Calculations on zirconium titanium telluride (Zr6TiTe2) [No. 189] with MACE-MPA-0 (machine-learned potential) yield a lowest zone-centre optic mode frequency (negative when imaginary) of 69.95 cm^-1.

Calculations on calcium lead fluoride (CaPbF4) [No. 166] (-2% biaxial strain in the (0001) plane) with PBEsol yield a low-frequency dielectric constant of 14.6.

Calculations on tetragonal spinel LiZnNbO4 [P4322] with PBEsol+U yield a theoretical VBM–CBM gap of 3.96 eV.

Calculations on scandium copper manganese sulfide (ScCuMn2S4) [No. 123] (at 4 GPa) with PBE yield a total magnetic moment per atom of 0.29 μ_B/atom.

With SevenNet-0 (machine-learned potential), we obtain for mercury lead oxide (HgPbO3) [No. 63] a lowest zone-centre optic mode frequency (negative when imaginary) of -85.56 cm^-1.

With revPBE+SOC, we obtain for tantalum molybdenum carbide (TaMoC2) [No. 12] (on the lattice of TaNbC2) (remark: doubtful) a DOS within ~0.4 eV of E_F of 0.457 states/eV per atom.

With optB88-vdW, we obtain for a 2D form of hafnium dioxide (HfO2) a CBM depth below vacuum of 3.20 eV.

Calculations on gray selenium (Se) (-1% biaxial strain in the (0001) plane) with PBE+D3 yield a theoretical min. direct gap of 0.624 eV. As measured, unstrained Se (P3221) has a smallest direct gap of 1.95 eV (at an unstated temperature).